LDA run on CsPbBr₃ [I4/mcm], ε_biax = +0.8% in the (110) plane finished: energy relative to the unstrained cell = 0.797 meV/atom, mean in-plane stress, positive in tension = 0.429 GPa
HSE06 run on Fe₃Ni₃Sb₂As [P-6] (remark: not the ground state) finished: calculated band gap = 0.0 eV
SCAN+rVV10 run on ZrTi₂Pt₃Si₃ [P3m1], ε_biax = +1% in the (0001) plane finished: energy relative to the unstrained cell = 3.353 meV/atom, mean in-plane stress, positive in tension = 3.188 GPa
WC run on Mg6IrRh2 [P-3m1] finished: density of states within about 0.2 eV of the Fermi level = 0.324 states/eV per atom
PET-MAD-S 1.6 (machine-learned potential) run on NaSnAs [P3m1] finished: lowest optical phonon at the zone centre (negative if imaginary) = 99.20 cm⁻¹, mean lattice thermal conductivity at 300 K = 2.786 W/(m K), lattice thermal conductivity across the c axis at 300 K = 3.444 W/(m K), lattice thermal conductivity along the c axis at 300 K = 1.471 W/(m K), mean lattice thermal conductivity at 300 K with a single isotope of each element = 2.821 W/(m K)
HSE06 run on CsCl-type CoSi [Pm-3m], uniaxial strain ε = -0.5% along [001] finished: density of states within about 0.2 eV of the Fermi level = 0.099 states/eV per atom, spin polarisation near the Fermi level = 48.22 %, largest spin moment on one atom = 1.078 μB, energy relative to the unstrained cell = 0.117 meV/atom, uniaxial stress, positive in tension = -0.923 GPa
HSE06 run on ordered Mg₀.₅Hg₀.₅Te [P-4m2] finished: energy of mixing from HgTe and MgTe in the F-43m structure = 9.039 meV/atom
r2SCAN run on CdS [P6₃mc], under an applied pressure of 3 GPa finished: volume = 24 Å³ per atom [measured: CdS (F-43m) at ambient pressure: volume = 24.81 Å³/atom (diffraction)]
rVV10 run on HfSSe [P3m1], under an applied pressure of 4 GPa finished: lowest optical phonon at the zone centre (negative if imaginary) = 22.78 cm⁻¹
LDA run on LaAlGe [I4₁md] finished: calculated band gap = 0.0 eV [measured: band gap = 0 eV (a metal, no gap)]
MACE-MPA-0 (machine-learned potential) run on ordered Sr₀.₅Ca₀.₅Ge [Amm2] finished: highest zone-centre vibration of the computed cell = 193.6 cm⁻¹, energy of mixing from SrGe and CaGe in the Cmcm structure = 11.78 meV/atom
r2SCAN run on TlHCl₂ [R-3m] finished: formation energy = -0.8 eV per atom
HSE06 run on NbP [R3m] finished: calculated band gap = 0.0 eV [measured: NbP (I41md): band gap = 0 eV (a metal, no gap)]
r2SCAN run on CaRh₂TlSn [I4mm], under an applied pressure of 5 GPa finished: lattice constant a = 4.302 Å, lattice constant c = 11.33 Å, density = 9.010 g/cm³, mean distance to the nearest neighbour = 2.715 Å, mean distance from the Sn site to its 4 nearest neighbours = 2.529 Å
r2SCAN+D3(BJ) run on Cu₂VTeS₃ [Cm], ε_biax = +1.5% in the (001) plane finished: density of states within about 0.2 eV of the Fermi level = 0.534 states/eV per atom, energy relative to the unstrained cell = 2.509 meV/atom, mean in-plane stress, positive in tension = 1.294 GPa
PBEsol run on ordered AlP₀.₄Sb₀.₆ [C2] finished: longitudinal speed of sound in a polycrystal = 5.481 km/s, transverse speed of sound in a polycrystal = 3.058 km/s, elastic Debye temperature = 345.5 K
SCAN run on BaSi2 [I41/amd] finished: density of states within about 0.2 eV of the Fermi level = 0.302 states/eV per atom
r2SCAN+D3(BJ) run on POF [Pna21] (remark: doubtful: two programs disagree under rVV10) finished: lattice constant b = 9.135 Å
r2SCAN run on ordered MgAs₀.₅P₁.₅ [C2] finished: formation energy = -0.5 eV per atom
HSE06+D3(BJ) run on TaO2 [P-3m1] finished: volume = 12 Å³ per atom [measured: TaO2 (I41/a): volume = 11.31 Å³/atom (diffraction)]
r2SCAN run on Ga3Al2BP6 [P3m1] finished: mean electron effective mass = 0.22 electron masses
PBEsol run on Zr₃Au₆Fe₂Co [C2/m], at the lattice parameters of Zr₃Ir₆Fe₂Co finished: mean distance to the nearest neighbour = 2.719 Å, mean distance from the Au site to its 12 nearest neighbours = 2.742 Å
HISS run on ScZrRuCo [P4mm] finished: calculated band gap = 0.0 eV
vdW-DF-cx run on LaCo2In2B [P4/mmm] finished: density of states within about 0.2 eV of the Fermi level = 0.612 states/eV per atom, spin polarisation near the Fermi level = 18.89 %, largest spin moment on one atom = 0.687 μB
PBEsol run on V₂Al₃ [C2/m], uniaxial strain ε = +2% along [001] finished: lowest optical phonon at the zone centre (negative if imaginary) = 186.0 cm⁻¹
HSE06 run on V₂NbSi₂ [P4/mbm] finished: formation energy = -0.6 eV per atom
AM05 run on ordered Ba₀.₃₇₅Sr₀.₆₂₅Sn₂ [Pm] (remark: doubtful: it includes the strain energy of another functional's geometry) finished: formation energy = -0.5 eV per atom
HSE06 run on MgRh₂In [P4/mmm] finished: elastic Debye temperature = 396.0 K
r2SCAN+rVV10 run on ZrW₂SSe₅ [P3m1] finished: volume = 22 Å³ per atom
HSE06 run on Hf₂Ti₃Pt [R-3m] finished: calculated band gap = 0.0 eV
LDA run on ordered Ba₀.₂₅Ca₀.₇₅Ge₂ [R32], uniaxial strain ε = -4.5% along [0001] finished: volume = 23 Å³ per atom
LDA run on CuAu-ordered CuInS₂, ε_biax = -1.5% in the (110) plane finished: energy relative to the unstrained cell = 2.240 meV/atom, mean in-plane stress, positive in tension = -1.191 GPa